imiterite (Ag2HgS2) by HSE06 -> calculated band gap 1.4 eV
orthorhombic LaCrO3 by HSE06 -> calculated band gap 4.4 eV; vs expt.: optical gap = 3.4 eV (orthorhombic, optical measurement)
LaOBr [P4/nmm] by PBE -> calculated band gap 3.9 eV; vs expt.: band gap = 5.35 eV (powder, diffuse reflectance)
γ-Be2(BO3)F by DD-r2SCANH -> calculated band gap 11.1 eV